| Formula | Symmetry | Case | Functional | Result | experimental value |
|---|---|---|---|---|---|
| Ti4ZrHfN6 | C2/m | - | TPSS | density of states N(E) averaged over approximately E_F ± 0.4 eV 0.378 states/eV per atom | - |
| Mo2NbCN2 | P-6m2 | neutral Nb monovacancy, 24-site supercell | GGA-PBE | density of states N(E) averaged over approximately E_F ± 0.4 eV 0.305 states/eV per atom | - |
| ordered GaAs0.5Sb0.5 | R3m | Si dopant on a Ga site (next to 3 As and 1 Sb), x_Si = 6.25% | GGA-PBEsol | density of states N(E) averaged over approximately E_F ± 0.4 eV 0.107 states/eV per atom | - |
| Li2Ag2Sn2SbAs3 | Fmm2 | - | PBE+D3 | density of states N(E) averaged over approximately E_F ± 0.4 eV 0.185 states/eV per atom; mixing enthalpy with respect to P-4m2 LiAgSnSb2 and P-4m2 LiAgSnAs2 4.315 meV/atom | - |
| Hf4ZrN5 | R-3m | neutral N vacancy (site 1 of 3), 30-atom cell | AM05 | density of states N(E) averaged over approximately E_F ± 0.4 eV 0.301 states/eV per atom | - |
| Al12Hf3Sc | P4mm | Si dopant on an Al site (site 7 of 8), site fraction 1/24 | GGA-PBE | density of states N(E) averaged over approximately E_F ± 0.4 eV 0.310 states/eV per atom | - |
| 9R lithium metal | R-3m | (11-20) slab, slab thickness = 7.7 Å | r2SCAN meta-GGA | density of states N(E) averaged over approximately E_F ± 0.4 eV 0.468 states/eV per atom | - |
| molybdenum mononitride | P6_3/mmc | W dopant on a Mo site (site 1 of 2), site fraction 1/16 | GGA-PBE | density of states N(E) averaged over approximately E_F ± 0.4 eV 0.441 states/eV per atom | - |
| Pt3S2Se4 | P3m1 | Br dopant on a Se site (site 4 of 4), x_Br = 25% | GGA-PBE | density of states N(E) averaged over approximately E_F ± 0.4 eV 0.435 states/eV per atom | - |
| VWSe4 | P-6m2 | - | DFT-LDA | density of states N(E) averaged over approximately E_F ± 0.4 eV 0.383 states/eV per atom; spin polarisation near the Fermi level -11.56 %; largest on-site spin moment 0.590 Bohr magnetons | - |
| Ir3RuO8 | Cmmm | F dopant on an O site (site 3 of 3), x_F = 12.5% | GGA-PBEsol | density of states N(E) averaged over approximately E_F ± 0.4 eV 0.490 states/eV per atom | - |
| Mo2Nb3TiC3 | P3m1 | - | GGA-PBE | density of states N(E) averaged over approximately E_F ± 0.4 eV 0.537 states/eV per atom | - |
| ordered Ba0.5Ca0.5NbO3 | P4mm | - | GGA-PBE | density of states N(E) averaged over approximately E_F ± 0.4 eV 0.259 states/eV per atom | - |
| InGaPSb | P3m1 | neutral In-on-Sb antisite, 36-atom cell | GGA-PBE | density of states N(E) averaged over approximately E_F ± 0.4 eV 0.203 states/eV per atom | - |
| hafnium mononitride | Immm | - | GGA-PBEsol | density of states N(E) averaged over approximately E_F ± 0.4 eV 0.295 states/eV per atom; free-carrier plasma energy averaged over all directions 9.383 eV; direction-averaged ρλ 6.441 10⁻¹⁶ Ω m² | HfN (Fm-3m): plasma energy 7.3 eV (film, 295 K, Drude-Lorentz fit to published optical spectra) |
| CuSrSb | P6_3/mmc | neutral Sb monovacancy, 24-site supercell | r2SCAN meta-GGA | density of states N(E) averaged over approximately E_F ± 0.4 eV 0.242 states/eV per atom | - |